Calculated properties

According to DFT-PBE, ordered Sn0.25Si0.75 (I-42d) has a D(E) averaged from about 0.4 eV below to about 0.4 eV above E_F of 0.385 states/eV per atom.
According to HSE06@PBE, Ge2N2O (Cmc2_1) has a theoretical band-gap energy of 4.29 eV.
At the HSE06@PBE level, orthorhombic GeS (Pnma) shows a theoretical lowest direct bandgap of 1.814 eV. Experiment gives GeS (Pnma) a smallest direct gap of 1.6 eV (single crystal, room-temperature absorption).
According to DFT (LDA), the Zn_Pt defect in orthorhombic platinum silicide (Pnma) (Zn doping level: 12.5%) has a D(E) averaged from about 0.4 eV below to about 0.4 eV above E_F of 0.289 states/eV per atom.